First-principles data

1. marcasite-type osmium ditelluride: HISS computed smallest valence-to-conduction band gap at the same k-point 1.828 eV
2. AlN (aluminum nitride) (P42/mnm), (110) facet, 16.8 Å thick: DFT-HSE06 computed smallest valence-to-conduction band gap at the same k-point 3.809 eV; vs expt.: AlN (F-43m): smallest direct gap 5.93 eV (film, spectroscopic ellipsometry)
3. 1T-hafnium disulfide: rev-vdW-DF2 computed smallest valence-to-conduction band gap at the same k-point 1.793 eV
4. SnTe (tin telluride) (Pnma), 2D slab, 1-layer-thick film: DFT-HSE06 computed smallest valence-to-conduction band gap at the same k-point 1.113 eV; vs expt.: SnTe (ferroelectric distorted rock salt, 1 unit cell thick, Fm-3m): band gap 1.5 eV (few layers, film, 0.63 nm, (001) face, 4.7 K, scanning tunneling spectroscopy)
5. (11-20)-oriented Cd2Zn2S3Se surface (R3m), 6.0 Å thick: HISS computed smallest valence-to-conduction band gap at the same k-point 3.273 eV
6. Hf5SSe8Te (Cm): HSE03 computed smallest valence-to-conduction band gap at the same k-point 1.356 eV
7. Cd5S2Se3 (I-4m2), (100) surface, 8.5 Å film: HSEsol computed smallest valence-to-conduction band gap at the same k-point 2.250 eV
8. Ti2SnO6 (P-31m): DFT-HSE06 computed smallest valence-to-conduction band gap at the same k-point 4.033 eV
9. Ba4PI5 (C2/m): DFT (LDA) computed smallest valence-to-conduction band gap at the same k-point 1.657 eV
10. alpha-tin selenide, 2D slab, 2L: DFT-HSE06 computed smallest valence-to-conduction band gap at the same k-point 1.712 eV; vs expt.: bulk SnSe (orthorhombic layered Pmcn, Pnma): smallest direct gap 1.05 eV (300 K, polarised white-light reflection/transmission)
11. CaGa2SiN4 (I-42m): DFT-r2SCAN computed smallest valence-to-conduction band gap at the same k-point 2.648 eV
12. (10-10)-oriented NiAs-type magnesium selenide surface, 10.0 Å thick: HISS+SOC computed smallest valence-to-conduction band gap at the same k-point 3.393 eV; vs expt.: bulk MgSe (zincblende, F-43m): band gap 4.0 eV
13. Ag2HgI4 (silver tetraiodomercurate) (I-42m): DFT-r2SCAN computed smallest valence-to-conduction band gap at the same k-point 1.556 eV; vs expt.: Ag2HgI4 (I-4): band gap 2.45 eV (nanostructure, diffuse reflectance)
14. (100)-oriented Cd2Hg3Te5 surface (Imm2), 9.2 Å thick: DFT-HSE06 computed smallest valence-to-conduction band gap at the same k-point 1.565 eV
15. SrTl2O2 (R-3m), 2D slab, 2L: HISS computed smallest valence-to-conduction band gap at the same k-point 2.968 eV
16. InGa2Te2Se (Cm): DFT-r2SCAN computed smallest valence-to-conduction band gap at the same k-point 1.421 eV
17. Mo2S3Te (C2/m): r2SCAN+D3(BJ) computed smallest valence-to-conduction band gap at the same k-point 1.425 eV
18. HfPt2S6 (R-3), sheet, 1 layer: vdW-DF3-opt1 computed smallest valence-to-conduction band gap at the same k-point 1.496 eV
19. (11-20)-oriented InGa3N2As2 surface (R3m), 5.4 Å thick: HSE12s+SOC computed smallest valence-to-conduction band gap at the same k-point 1.313 eV
20. (110)-oriented La3NPBi surface (P21/m), 7.7 Å thick: WC computed smallest valence-to-conduction band gap at the same k-point 0.681 eV
21. CdI2 (P-3m1), sheet, 2 layers: HISS+SOC computed smallest valence-to-conduction band gap at the same k-point 3.645 eV; vs expt.: CdI2 (P63mc): smallest direct gap 3.8 eV (at an unstated temperature, by optical reflectivity, on a single crystal)
22. Mg2STe (I-42d), (110) surface, 4.3 Å film: TPSS computed smallest valence-to-conduction band gap at the same k-point 3.579 eV
23. BeZnS2 (Pmc21), (010) surface, 18.8 Å film: HSEsol computed smallest valence-to-conduction band gap at the same k-point 4.196 eV
24. Cs4KH5, (11-20) thin film, about 9 Å thick, orientation given in the ordered crystal's axes, with rubidium in place of the outermost cesium: DFT-r2SCAN computed smallest valence-to-conduction band gap at the same k-point 2.910 eV